1. Fe2LaPN(100) [Cmcm, orthorhombic], film 7.5 angstroms in thickness: PBEsol+DMFT calculated energy band gap 0.00 eV
2. CaAs2(010) [P2_1/m, monoclinic], film 5.7 angstroms in thickness: hybrid DFT (HSE06) calculated energy band gap 0.25 eV
3. Al4Ag2La3, (001)-oriented film, thickness t ≈ 8 Å (ordered-cell indices): GAM calculated energy band gap 0.00 eV
4. BiZnSrH(11-20) [P3m1, trigonal], film 9.0 angstroms in thickness: hybrid DFT (HSE06) calculated energy band gap 1.93 eV
5. Al2In2NP3 [Cm, monoclinic]: DFT (r2SCAN) calculated energy band gap 0.00 eV
6. Na2ThF6 [P321], (10-10) surface, 20.7 Å film: HISS calculated energy band gap 9.58 eV
7. Cs2K2OsO4 [C2/m], (010) surface, 6.4 Å film: HISS calculated energy band gap 1.88 eV
8. V2Ti [I4/mmm, tetragonal]: HSEsol calculated energy band gap 0.00 eV
9. NiPdK2H6 [P-3m1, trigonal]: DFT (LDA) calculated energy band gap 0.00 eV
10. Pt5Rh2(001) [C2/m, monoclinic], film 12.2 angstroms in thickness: vdW-DF3-opt2 calculated energy band gap 0.00 eV
11. Ag2Ca [C2/c, monoclinic]: DFT (PBEsol) calculated energy band gap 0.00 eV
12. CrP2 [C2/m]: OFR2 calculated energy band gap 0.00 eV
13. HNiOCl [R3m, rhombohedral]: hybrid DFT (HSE06) calculated energy band gap 4.40 eV
14. Sc2SbTe(110) [P4/mmm, tetragonal], film 5.8 angstroms in thickness: hybrid DFT (HSE06) calculated energy band gap 0.00 eV
15. AuAgAs2O4 [Pm, monoclinic]: optB88-vdW calculated energy band gap 0.20 eV
16. RhIrPt2 [F222]: SCAN+rVV10 calculated energy band gap 0.00 eV
17. AlNiCoRu(100) [I-4m2, tetragonal], film 5.4 angstroms in thickness: hybrid DFT (HSE06) calculated energy band gap 0.00 eV
18. Mg4ZnS3Se2 [Cm]: sX-LDA calculated energy band gap 3.10 eV
19. PdTe5(100) [P2/m, monoclinic], film 20.3 angstroms in thickness: hybrid DFT (HSE06) calculated energy band gap 0.00 eV
20. WNi2, (110) film, about 11 Å thick ({111} on the underlying cubic axes), with Pd for the outermost Ni: PBEsol+DMFT calculated energy band gap 0.00 eV
21. ordered Mg0.25Zn0.75S [Cm, monoclinic]: hybrid DFT (HSE06) calculated energy band gap 3.51 eV; vs experiment: Mg0.25Zn0.75S (alloy, P63mc): band gap 3.95 eV (film, 300 K, optical transmission)
22. PdCoLaP2, (110)-oriented film, ~8 Å thick ({100} of the parent tetragonal lattice), outermost Co replaced by Ni: HISS calculated energy band gap 0.00 eV
23. TlCO2H(001) [Pnna, orthorhombic], film 11.7 angstroms in thickness: HISS+SOC calculated energy band gap 4.53 eV
24. Ti2Se(100) [C2/m, monoclinic], film 6.9 angstroms in thickness: DFT (PBEsol) calculated energy band gap 0.00 eV